DFT results

AuCu3-type TmIn3 was studied in RPBE, where its volume equals 25.7 Å³/atom. Experiment gives TmIn3 (Pm-3m) a volume of 22.10 Å³/atom (diffraction).

cubic Laves phase TaCo2 was studied in r²SCAN+D3, where its volume equals 12.7 Å³/atom. When it is measured, the volume is 12.59 Å³/atom (diffraction).

Within DFT-PBE, NaB3O5 [P21/c] is found to have a volume of 11.6 Å³/atom. Measurements on it find a volume of 11.12 Å³/atom (diffraction).

LuNi [Pnma] was studied in PBE0, where its volume equals 18.8 Å³/atom.

Within HSEsol, Li2GeO3 [Cmc21] is found to have a volume of 10.3 Å³/atom. When Li2GeO3 (Cmc21) is measured, the volume is 10.66 Å³/atom (diffraction).

Within DFT-PBE, Lu5Sn3 [P63/mcm] is found to have a volume of 26.6 Å³/atom.

Within optB88-vdW, Na7Co2O6 [C2/c] is found to have a volume of 14.2 Å³/atom. As measured, Na7Co2O6 (C2/c) has a volume of 14.47 Å³/atom (diffraction).

KB6 [Pm-3m] was studied in rev-vdW-DF2, where its volume equals 10.6 Å³/atom.

Within DFT-PBE, K2Te [Fm-3m] is found to have a volume of 46.5 Å³/atom. In the lab, K2Te (Fm-3m) shows a volume of 45.15 Å³/atom (diffraction).

Within vdW-DF-cx, LaCuOTe [P4/nmm] is found to have a volume of 19.7 Å³/atom.

Within DFT (LDA), B2 ZrCo [Pm-3m] is found to have a volume of 15.0 Å³/atom. In experiments on it, the volume is 16.29 Å³/atom (diffraction).

Within MACE-MPA-0 (a learned potential that was trained on PBE), at its own relaxed structure and not DFT's, CdSb [Pbca] is found to have a volume of 30.3 Å³/atom. In the lab, CdSb (Pbca) shows a volume of 28.46 Å³/atom (diffraction).